{"compound": "In3B2P2As3", "space_group": "R3m, No. 160", "method": "MACE-MPA-0 (machine-learned potential)", "ΔHf [eV per atom]": 0.19}
{"compound": "CuTiB", "space_group": "P-3m1, No. 164", "method": "LDA", "remark": "doubtful: it includes the strain energy of another functional's geometry", "ΔHf [eV per atom]": -0.46}
{"compound": "CrNb5", "space_group": "Cmmm, No. 65", "method": "HSE06", "ΔHf [eV per atom]": 0.23}
{"compound": "Nb5TaN6", "space_group": "R32, No. 155", "method": "SevenNet-l3i5 (machine-learned potential)", "ΔHf [eV per atom]": -1.13}
{"compound": "RbBC", "space_group": "P63/mmc, No. 194", "method": "HSE06", "ΔHf [eV per atom]": 0.47}
{"compound": "YAgSeS", "space_group": "P3m1", "method": "PBEsol", "ΔHf [eV per atom]": -1.28}
{"compound": "ordered Sn0.6Si0.4", "space_group": "I41/amd, No. 141", "method": "MS2", "remark": "doubtful: it includes the strain energy of another functional's geometry", "ΔHf [eV per atom]": 0.18}
{"compound": "ordered Cd0.25Hg0.75S0.25Se0.75", "space_group": "Pm, No. 6", "method": "r2SCAN", "ΔHf [eV per atom]": -0.37}
{"compound": "InTi2C", "space_group": "R3m, No. 160", "method": "vdW-DF2", "ΔHf [eV per atom]": -0.58}
{"compound": "ZnIn2O4", "space_group": "Cmcm", "method": "PBEsol", "ΔHf [eV per atom]": -1.44}
{"compound": "ruthenium aluminide (RuAl)", "space_group": "P4/mmm, No. 123", "method": "MACE-MPA-0 (machine-learned potential)", "ΔHf [eV per atom]": -0.67, "measured": "RuAl (Pm-3m): formation enthalpy = -124 kJ/mol (give or take 0.017, by direct synthesis calorimetry)"}
{"compound": "AuSrSi", "space_group": "P63/mmc, No. 194", "method": "HSE06", "remark": "doubtful: it includes the strain energy of another functional's geometry", "ΔHf [eV per atom]": -0.61}
{"compound": "CuKTe", "space_group": "Cmcm, No. 63", "method": "r2SCAN", "ΔHf [eV per atom]": -0.58}
{"compound": "CuY2Ca", "space_group": "P4/mmm, No. 123", "method": "TM", "ΔHf [eV per atom]": -0.01}
{"compound": "ZrCa6Se8", "space_group": "Fm-3m, No. 225", "method": "r2SCAN", "ΔHf [eV per atom]": -2.17}
{"compound": "CGe2Si5", "space_group": "R3m, No. 160", "method": "optPBE-vdW", "ΔHf [eV per atom]": 0.26}